According to DFT-PBE, B2 MgPd has a volume of 16 Å³ per atom. Measurements on MgPd (Pm-3m) find a volume of 15.78 Å³/atom (diffraction).
At the DFT-PBE level, AuFeOTe [Cmme] (under biaxial strain of -2.25% in the (001) plane) shows a net spin moment of 0.0 Bohr magnetons per atom.
At the MACE-MPA-0 (machine-learned potential) level, Al2NP [P-4m2] (on the lattice of Ga2NP) shows a Voigt–Reuss–Hill shear modulus of 46.92 GPa, a modulus of elasticity (Hill average) of 118.6 GPa, a C11 of 126.7 GPa, a C12 of 40.48 GPa, a C13 of 72.70 GPa and a C33 of 141.1 GPa.
At the DFT-PBEsol level, AuAlZr2O6 [Pmm2] (at 5 GPa) shows a cell length a of 3.533 Å, a lattice constant b of 8.919 Å, a c-axis length of 4.028 Å, a mass per unit volume of 6.573 g cm⁻³, an average distance from each atom to its closest neighbor of 1.970 Å and a Zr-site bond length averaged over the 5 nearest neighbours of 2.022 Å.
According to vdW-DF, KCNSe [Pbcm] (remark: doubtful) has a directionally averaged hole effective mass (harmonic mean) of 1.624 m_0.
According to MS2, Cs6PAs [P-6m2] (remark: doubtful: the gap is so narrow that the bands may be crossed or inverted) has a calculated minimum direct band gap of 0.291 eV.
At the DFT-PBE level, YSc2AlN4 [P4mm] shows a volume of 12 Å³ per atom.
According to DFT (LDA), Pb3GeO4 [Cm] (remark: doubtful: it includes the strain energy of another functional's geometry) has a formation enthalpy of -1.1 eV per atom.
At the DFT-PBE level, SrSnO3 [P4/mbm] (under biaxial strain of -1.5% in the (001) plane) shows an average electron effective mass of 0.28 m_0.
At the DFT-PBEsol level, wurtzite SiC (under biaxial strain of -2% in the (0001) plane) shows a cell length a of 3.016 Å, a c-axis length of 5.072 Å, a mass per unit volume of 3.333 g cm⁻³, an average distance from each atom to its closest neighbor of 1.857 Å, a distance from silicon to the closest atom in its first coordination shell of 1.857 Å and a longest Si–X distance (X = first-shell neighbor) of 1.891 Å. In experiments on unstrained SiC (2H wurtzite, P63mc), the density is 3.2 g/cm³ (single crystal, X-ray density, X-ray diffraction). In experiments on unstrained SiC (wurtzite, P63mc), a = 3.076, c = 5.048 Å (298 K).
At the PET-OMAD-S (machine-learned potential) level, Os2CdZn4Ga [R-3m] shows a volume of 14 Å³ per atom.
At the HSE06@PBE level, GaAl3Sb2As2 [Pm] (+2% uniaxial strain along [010], other dimensions held) shows a calculated minimum direct band gap of 0.924 eV.
At the DFT-PBEsol level, Ba3ZrTi2O9 [P4/mmm] (-0.5% biaxial strain in the (001) plane) shows an E(ε) − E(0) of 0.875 meV/atom and a mean in-plane stress σ∥ (positive = tensile) of -1.820 GPa.
At the DFT-r2SCAN level, Na3TlCoO3 [Cc] shows a max. atomic spin moment ms of 2.530 Bohr magnetons.
At the PET-MAD-S 1.6 (machine-learned potential) level, BC8 Sn (-1% strain applied along the [001] axis) shows a volume of 32 Å³ per atom. In experiments on unstrained Sn (I41/amd), the volume is 27.06 Å³/atom (298 K, diffraction).
At the PBE+D3(BJ) level, W2SeTe3 [P3m1] shows a formation enthalpy of -0.2 eV per atom.